Computed values

Sn5GeC6 [P31m, #157] by PBEsol => K0 142 GPa
PbSi2N4 [I-42d, #122] by PBE => a-axis length 6.916 Å, lattice constant c 7.052 Å
In2Ga3As3Sb2 [P1, #1], Ge_Sb (next to 1 Ga and 3 In), substitution level 1/6 by LDA (remark: doubtful: the moment doesn't fit the electron count, so bands are partly filled on this k-mesh) => theoretical energy separation between the highest filled and lowest empty states 0.000 eV
TiOBr [Pmmn, #59], Te_Br, with 12.5% tellurium by rev-vdW-DF2 => N(E) within ~0.4 eV of EF 0.563 states/eV per atom
rock-salt TiC [Fm-3m] by rev-vdW-DF2 => N(E) within ~0.4 eV of EF 0.164 states/eV per atom
KLiNb2O6 [C2], Ti substituting for Nb (site 1 of 2), 1 in 6 by PET-OMat-S+D3(BJ) (machine-learned potential) => substitutional energy 0.13 eV
NiB [Cmcm, #63], (001) surface plane, slab thickness = 7.4 Å by PBEsol => E_surf 2.84 J m⁻²
NbVO5 [Cm, #8], (010) surface plane, slab thickness = 3.7 Å by LDA (remark: doubtful: it includes the strain energy of another functional's geometry) => E_surf 0.66 J m⁻²
alpha-ZrSi [Pnma, #62], (100) surface plane, slab thickness = 13.9 Å by LDA => workfunction 2.96 eV
Ba2SrTi3O9 [Amm2], neutral O vacancy (site 1 of 6), 30-atom cell by PBEsol => mean outward displacement of first-shell atoms from the defect site 0.170 Å, maximum atomic displacement in the host lattice 0.245 Å
ilmenite LiNbO3 by MACE-MPA-0+D3(BJ) (machine-learned potential) => formation energy -2.65 eV atom⁻¹; vs measured: LiNbO3 (hexagonal, R3c): formation enthalpy = -1365.2 kJ/mol (298 K)
rocksalt SiC, (001) surface plane, slab thickness = 8.1 Å by r2SCAN => N(E) within ~0.2 eV of EF 0.267 states/eV per atom
InGaAsSb [R3m, #160], (11-20) surface plane, slab thickness = 6.6 Å by PBE => ionization potential 4.77 eV
RuNiAl2 [Fm-3m, #225], Pt_Ni, substitution level 1/8 by rev-vdW-DF2 (remark: doubtful: it includes the strain energy of another functional's geometry) => substitutional energy -0.75 eV
BN [I-4m2], under -2% of biaxial strain in the (001) plane by HSE06 => theoretical largest energy gap near the Fermi level 5.562 eV, theoretical energy separation between the highest filled and lowest empty states 5.562 eV; vs measured: unstrained BN (hexagonal, P63/mmc): band gap = 6.4 eV (approximate)
CdMnSe2 [R3m, #160], (11-20) surface plane, slab thickness = 4.3 Å by PBEsol => electron affinity χ 4.05 eV
MnO2, (100) film, about 9 Å thick by LDA (remark: not the ground state) => workfunction 6.76 eV
YRuBi [F-43m, #216], Vac_Y (q = 0), calculated in a cell of 24 atoms by PBE => N(E) within ~0.4 eV of EF 1.040 states/eV per atom
TiPdSi2 [Pmc21, #26], (010) surface plane, slab thickness = 4.8 Å by PBEsol => electron affinity χ 4.57 eV
MoSSe [P63mc, #186] by HSE06@PBE => theoretical band gap 1.11 eV; vs measured: MoSSe (P3m1): optical gap = 1.68 eV (film, 1 layer, photoluminescence)
TaWSe4, Vac_W (q = 0) in a sheet, 36-atom supercell, referenced to the pure elements by vdW-DF (remark: doubtful: it includes the strain energy of another functional's geometry) => energy of formation 3.08 eV
Ru, (0001)-oriented film, ~13 Å thick, outermost Ru replaced by Fe by r2SCAN => magnetic moment 0.96 μB/atom
Ti2HfCN2 [P-3m1, #164], (10-10) surface plane, slab thickness = 5.3 Å by LDA => E_surf 3.58 J m⁻²
Mg2Hg [Pnma, #62] by PBEsol => theoretical band gap 0.00 eV; vs measured: Mg2Hg (phase not stated): band gap = 0 eV (a metal, no gap)
D022-TiGa3 [I4/mmm], neutral Ti-on-Ga antisite (site 2 of 2), 36-atom cell, Ti-rich by PBEsol => energy of formation -0.38 eV
Al4In2P2As3Sb [Cm, #8] by SCAN (remark: doubtful: it includes the strain energy of another functional's geometry) => formation energy -0.46 eV atom⁻¹
CdZnSSe [R3m, #160], Vac_Cd (q = 0), calculated in a cell of 28 atoms by AM05 => total magnetic moment per cell 0.004 μB, largest single-site spin moment (m_max) 0.001 μB
Pd3Ir2PtGe3 [Pm] by PBE (remark: doubtful: it includes the strain energy of another functional's geometry) => mixing enthalpy with respect to Pm PdPtGe and Pm PdIrGe -14.68 meV/atom
FeB-type TiSi [Pnma], (100) surface, 9.8 Å film by PBE => E_surf 2.32 J m⁻²
PbSiGe2 [R3m, #160], (11-20) surface plane, slab thickness = 4.2 Å by PBE => electron affinity χ 4.13 eV
NaGdO2 [I41/amd, #141], Vac_Gd (q = 0), 32-atom supercell, referenced to the pure elements by PBE => energy of formation 11.19 eV
WMoS3Te [Pm, #6] by rev-vdW-DF2 => lowest q = 0 optical phonon frequency ν_opt (minus sign if imaginary) 123.1 cm-1